Calculated properties

| crystal | symmetry | case | lab value | theory | remark | V/N [Å³ per atom] |
|---|---|---|---|---|---|---|
| wurtzite HgS | - | - | HgS (F-43m): volume = 25.05 Å³/atom (diffraction) | PBEsol | - | 26.0 |
| cubic Ga4PN3 | P-43m, no. 215 | - | - | RPBE | - | 14.1 |
| cubic TaRu3 | Pm-3m, no. 221 | - | - | MACE-MPA-0 (machine-learned potential) | - | 15.0 |
| trigonal Sn5Si3 | P3m1, no. 156 | -0.75% isotropic strain within the (0001) plane | - | GFN1-xTB (tight binding) | - | 28.9 |
| cubic CoFe | Pm-3m, no. 221 | uniaxial strain ∥ [111]: -2% | unstrained CoFe (Pm-3m): volume = 11.66 Å³/atom (diffraction) | PBEsol | - | 10.8 |
| tetragonal Fe2CoNi | P4/mmm, no. 123 | - | - | PET-OMat-S (machine-learned potential) | doubtful: it relaxed to a cell whose proportions differ from the given one's by over 8% | 11.4 |
| orthorhombic GaTaO4 | Pmc21, no. 26 | - | - | MACE-MPA-0 (machine-learned potential) | - | 12.6 |
| tetragonal SnSiO4 | I41md, no. 109 | - | - | PBE | - | 10.3 |
| orthorhombic Sr2OCl2 | Cmmm, no. 65 | - | - | r²SCAN | - | 24.1 |
| orthorhombic InGaSe2 | I222, no. 23 | -0.75% isotropic strain within the (001) plane | - | PBEsol | - | 24.2 |
| 1T-HfSe2 | P-3m1, no. 164 | - | - | LDA | - | 23.3 |
| WCoPtNi | Pmmm | -0.8% biaxial strain in the (001) plane | - | MACE-MPA-0 (machine-learned potential) | - | 13.1 |
| tetragonal Ba2BiTaO6 | P4/mmm, no. 123 | - | - | MACE-MPA-0 (machine-learned potential) | - | 16.4 |
| cubic perovskite LaCoO3 | - | under 3 GPa pressure | LaCoO3 (Pm-3m) at ambient pressure: volume = 11.15 Å³/atom (diffraction) | MACE-MPA-0 (machine-learned potential) | - | 11.5 |
| rhombohedral Sb2Se2Te | R-3m, no. 166 | - | Sb2Se2Te (R3m): volume = 28.79 Å³/atom (diffraction) | LDA | - | 27.3 |
| rhombohedral FeVO3 | R3c, no. 161 | - | - | PBEsol | - | 9.6 |